Al5P2As3 (space group Imm2, #44) was studied in r²SCAN+D3(BJ), where its harmonic average of the effective mass of holes over crystal directions equals 0.355 mₑ.
Within DFT (PBE), a two-dimensional structure of MgCdCl4 is found to have a VBM depth below vacuum of 7.97 eV.
BaSrNbPbO6 (space group Pmmm, #47) was studied in MACE-MPA-0 (machine-learned potential), where its ΔHf equals -2.44 eV per atom.
Within DFT (PBE), HfCoNiSi2 (space group I-4m2, #119) is found to have a density of states N(E) averaged over approximately EF ± 0.2 eV of 0.596 states/eV per atom, a spin polarisation of the electronic states near the Fermi level of 2.12 % and a largest single-site spin moment (m_max) of 0.503 μB.
TaWMo (space group Fmm2, #42) (+3% biaxial strain in the (001) plane, other dimensions held) was studied in EAM (force field), where its ΔE vs. the undeformed cell equals 49.27 meV/atom and its average in-plane stress (tensile positive) equals 14.84 GPa.
NaNbO2S (space group P4/mmm, #123) was studied in BLYP (remark: doubtful), where its harmonic average of the effective mass of holes over crystal directions equals 0.411 mₑ.
W3SnC (space group Pm-3m, #221) was studied in DFT (r2SCAN), where its cell volume per atom equals 14.8 Å³ per atom.
Within DFT (PBE), Sr2PdO3 (space group Immm, #71) (-1.5% biaxial strain in the (100) plane) is found to have a longest O–neighbour distance in the first coordination sphere of 2.049 Å and an out-of-plane strain ε⊥ for the (100) orientation of 1.028 %.
PdPb4 (space group Ccce, #68) (+1% uniaxial strain along [010], other dimensions held) was studied in EAM (force field), where its ΔE vs. the undeformed cell equals 0.340 meV/atom and its uniaxial stress σ (positive in tension) equals 0.377 GPa.
bütschliite K2CaC2O6 was studied in PBE+D3, where its electron effective mass m* equals 0.68 mₑ.
Within GLLB-SC, CdSnO2 (space group P4/nmm, #129) is found to have a calculated lowest direct bandgap of 1.918 eV.
Pb2AlSbO6 (space group P4/mmm, #123) was studied in DFT (PBEsol), where its min. optical phonon freq. at Γ (imag. as negative) equals 29.12 cm-1.
CdZn3Se4 (space group Pm) was studied in hybrid DFT (HSE06), where its calculated band gap Eg equals 2.18 eV. Experiment gives CdZn3Se4 (alloy, F-43m) a band gap of 2.46 eV (film, 15 K, photoluminescence).
Within GW (G₀W₀@LDA), 2H-SiC (space group P63mc) (+1.5% biaxial strain in the (0001) plane) is found to have a calculated lowest direct bandgap of 4.795 eV. Experimentally, unstrained SiC (3C, F-43m) has a smallest direct gap of 6.0 eV (298 K).
NbW (space group R-3m, #166) was studied in TPSS, where its density of states N(E) averaged over approximately EF ± 0.2 eV equals 1.151 states/eV per atom.
Within PET-OMat-S (machine-learned potential), RbZn4As3 (space group P4/mmm, #123) (+0.75% biaxial strain in the (001) plane) is found to have a ΔE vs. the undeformed cell of 0.626 meV/atom and an average in-plane stress (tensile positive) of 0.578 GPa.
WMoS3Se (space group P3m1) was studied in PBE0@PBE, where its calculated lowest direct bandgap equals 2.957 eV.
Mn2ZrTiO6 (space group R3, #146) (+3.6% biaxial strain in the (0001) plane) was studied in MACE-MPA-0 (machine-learned potential) (remark: not the ground state), where its ΔE vs. the undeformed cell equals 30.37 meV/atom and its average in-plane stress (tensile positive) equals 10.89 GPa.
K2NaMoF6 (space group Fm-3m, #225) was studied in PW91, where its total magnetic moment per atom equals 0.30 Bohr magnetons per atom.
CsAlH4 (space group Pnma, #62) was studied in hybrid DFT (HSE06), where its calculated lowest direct bandgap equals 6.216 eV.
Within DFT (LDA), cubic AlF3 (-1% biaxial strain in the (001) plane) is found to have a ΔE vs. the undeformed cell of 2.814 meV/atom and an average in-plane stress (tensile positive) of -3.916 GPa.
Within DFT (PBEsol), CoPd3Ni2Si3 (space group I-4m2, #119) (at 6 GPa) is found to have a density of states N(E) averaged over approximately EF ± 0.2 eV of 0.638 states/eV per atom.
NaAs (space group P2_12_12_1, #19) (at 2 GPa) was studied in PET-OMat-S (machine-learned potential), where its cell volume per atom equals 23.1 Å³ per atom.
Within AM05, zinc-blende AlP is found to have a cell volume per atom of 20.7 Å³ per atom.
Zn2SeTe (space group P3m1, #156) was studied in PET-OMat-S (machine-learned potential), where its ΔHf equals -0.57 eV per atom.
ScGa3O6 (space group Cm, #8) (+3% biaxial strain in the (001) plane, other dimensions held) was studied in DFT (PBEsol) (remark: doubtful), where its harmonic average of the effective mass of holes over crystal directions equals 1.050 mₑ.
AlNbO4 (space group Cmmm) (+2.4% biaxial strain in the (010) plane, other dimensions held) was studied in GW (G₀W₀@PBE), where its calculated band gap Eg equals 2.85 eV.
Pd3Ag3Sn2 (space group R-3m, #166) (on the lattice of Pd3Cu3Sn2) was studied in DFT (PBEsol), where its density of states N(E) averaged over approximately EF ± 0.2 eV equals 0.303 states/eV per atom.
Ti2CuAl (space group P4/mmm, #123) was studied in PET-OMat-S (machine-learned potential), where its C44 equals 91.92 GPa, its Poisson's ratio (Hill) equals 0.354, its speed of sound (longitudinal, polycrystalline) equals 5.722 km s⁻¹, its transverse sound velocity vt of the polycrystalline aggregate equals 2.720 km s⁻¹ and its θD^el equals 367.6 K.
Na4MgFe3F12 (space group Im-3m) was studied in PBE+U, where its cell volume per atom equals 13.6 Å³ per atom.
Within DFT (PBEsol), AgIn (space group P-3m1, #164) (+2% biaxial strain in the (0001) plane) is found to have a cell volume per atom of 21.0 Å³ per atom.
Within DFT (PBE), Cd4HfSnO8 (space group P2/m, #10) (at 7.5 GPa) is found to have an electron effective mass m* of 0.19 mₑ.